silicon carbide in R-3m by MEAM (force field) -> mean atomic volume 9.8 Å³/atom; vs experimental value: SiC (51-layer polytype, R3m): volume = 10.34 Å³/atom (diffraction)
ordered CdTe0.5S0.5 in P-4m2 by Stillinger-Weber (force field) -> mean atomic volume 29.1 Å³/atom
PbCdSeTe in R3m by r²SCAN -> mean atomic volume 28.7 Å³/atom
intermetallic Sr6CaLa7 in Pm by GGA-PBEsol -> mean atomic volume 40.6 Å³/atom
BaSrZrTiO6 in F-43m by MACE-MPA-0+D3(BJ) (machine-learned potential) -> mean atomic volume 13.6 Å³/atom
GeIrPtSi in P2_1/m by CHGNet 0.3.0 (machine-learned potential) -> mean atomic volume 15.9 Å³/atom
ordered K0.5Na0.5I in R-3m by GGA-PBEsol -> mean atomic volume 37.5 Å³/atom
ordered Ga0.5Al0.5N in Cm by PET-OMat-S+D3(BJ) (machine-learned potential) -> mean atomic volume 11.0 Å³/atom
intermetallic YAl4 in Imma by GGA-PBEsol -> mean atomic volume 18.6 Å³/atom
ordered Sc0.6Al0.4N in Immm by MACE-MPA-0 (machine-learned potential) -> mean atomic volume 10.4 Å³/atom
ordered Ti2TaMo0.5W0.5Si4 in Amm2 by r²SCAN -> mean atomic volume 14.9 Å³/atom
hafnium platinum silicide HfPtSi2 in Pmn2_1 by GGA-PBEsol -> mean atomic volume 15.2 Å³/atom
WMoN2 in P3m1 by r²SCAN -> mean atomic volume 11.7 Å³/atom
In2NP in P-4m2 by GGA-PBE -> mean atomic volume 20.8 Å³/atom
Ag2GePbS4 in Aem2 by GGA-PBEsol -> mean atomic volume 23.7 Å³/atom
zirconium oxide in C2/m by GGA-PBEsol -> mean atomic volume 14.7 Å³/atom; vs experimental value: ZrO2 (P21/c): volume = 11.70 Å³/atom (diffraction)